* CsCl-type RhGa: DFT (PBEsol) cell length a 2.995 Å, ρ 10.67 g/cm^3, average nearest-neighbour interatomic distance 2.594 Å [measured: a = 3.006 Å (B2)]
* AlB2-type TiB2 (space group P6/mmm): MS2 density of electronic states g(E) within roughly 0.4 eV on either side of the Fermi level 0.128 states/eV per atom
* zinc blende SiC, +2% uniaxial deformation along [110]: GW (G₀W₀@PBE) computed Eg^dir 5.438 eV [measured: unstrained SiC (3C, F-43m): smallest direct gap 6.0 eV (298 K)]
* ordered Ba1.5Sr0.5NBr (space group Pm): DFT-LDA volume 26.4 A^3/atom
* GaAl2BN4 (space group I-42m), +1.6% biaxial (100) strain at constant perpendicular cell length: DFT (PBEsol) average nearest-neighbour interatomic distance 1.740 Å, minimum first-shell distance around Ga 1.991 Å, maximum distance from Ga to its first-shell neighbors 1.991 Å
* 2H-Si: HSE06 hybrid DFT computed Eg^dir 1.718 eV [measured: Si (Fd-3m): smallest direct gap 3.4 eV (300 K)]
* LiPdGa2 (space group Fm-3m), using the LiPdAl2 cell parameters: DFT (PBEsol) density of electronic states g(E) within roughly 0.2 eV on either side of the Fermi level 0.214 states/eV per atom, average electron speed at the Fermi level 10.95 10⁵ m/s
* rock salt CaSe, +2% biaxial (001) strain at constant perpendicular cell length: GW (G₀W₀@PBEsol) computed band gap 3.64 eV [measured: unstrained CaSe (NaCl structure, Fm-3m): band gap 3.85 eV (2 K, indirect, X-Gamma)]
* gamma-TiAl, pressure: 2 GPa: DFT (PBE) volume 16.0 A^3/atom
* ordered Ge0.25Si0.75 (space group P3m1): DFT (PBEsol) cell length a 3.871 Å, c 6.393 Å, ρ 3.139 g/cm^3, average nearest-neighbour interatomic distance 2.371 Å, minimum first-shell distance around Si 2.365 Å, maximum distance from Si to its first-shell neighbors 2.418 Å
* NaYS2 (space group R-3m): PET-OMAD-S (machine-learned potential) single-crystal elastic constant C44 28.85 GPa, Voigt-Reuss-Hill Poisson ratio ν_VRH 0.224, vL (polycrystal) 5.220 km/s, polycrystalline shear wave velocity 3.114 km/s, Debye temperature ΘD from the average sound velocity 365.7 K
* ordered Sn0.25Si0.75 (space group P-4m2): PET-OMAD-S (machine-learned potential) single-crystal elastic constant C44 44.25 GPa, Voigt-Reuss-Hill Poisson ratio ν_VRH 0.287, empirically estimated Vickers hardness 5.336 GPa, vL (polycrystal) 5.708 km/s, polycrystalline shear wave velocity 3.119 km/s, Debye temperature ΘD from the average sound velocity 363.1 K
* alpha-CaF2, +1.5% uniaxial deformation along [001]: PBE+D3 computed band gap 7.10 eV [measured: unstrained CaF2 (fluorite, Fm-3m): band gap 12.0 eV]
* NbAlC2 (space group P3m1): PET-OMat-S (machine-learned potential) bulk modulus B0 195 GPa
* ordered Si0.5Ge0.5 (space group P-3m1), +1.2% uniaxial deformation along [0001]: GW (G₀W₀@PBE) computed band gap 0.55 eV [measured: Si0.5Ge0.5 (alloy, amorphous): optical gap 1.45 eV (film, hydrogenated a-Si,Ge:H, about 50 at.% Ge, glow discharge, Tauc plot)]
* CuRh3 (space group Pm-3m): DFT (PBE) volume 13.8 A^3/atom
* lithium niobite (LiNbO2), pressure: 4 GPa: optB86b-vdW effective mass of electrons 1.63 m0
* NbMo3 (space group Fm-3m): PET-OMAD-S (machine-learned potential) bulk modulus B0 234 GPa
* O3-NaRhO2, (0001) plane strained biaxially by +1%: PET-MAD-S 1.6 (machine-learned potential) volume 10.7 A^3/atom [measured: unstrained NaRhO2 (R-3m): volume 10.75 Å³/atom (diffraction)]
* Heusler LiNi2Sn: SCAN volume 12.9 A^3/atom [measured: volume 13.25 Å³/atom (diffraction)]
* TaRhCo2 (space group P4/mmm): r2SCAN meta-GGA (remark: without LO-TO splitting) highest optical phonon frequency at Γ 265 1/cm
* AuTa (space group P4/mmm): DFT-LDA density of electronic states g(E) within roughly 0.2 eV on either side of the Fermi level 0.686 states/eV per atom, average electron speed at the Fermi level 6.187 10⁵ m/s
* calcite CaCO3: DFT (PBEsol) reciprocal of the direction-averaged inverse hole effective mass 2.456 m0
* RuSe2 (space group Pa-3), pressure: 1.5 GPa: DFT (PBEsol) Voigt-Reuss-Hill Poisson ratio ν_VRH 0.243, vL (polycrystal) 6.067 km/s, polycrystalline shear wave velocity 3.536 km/s, Debye temperature ΘD from the average sound velocity 453.0 K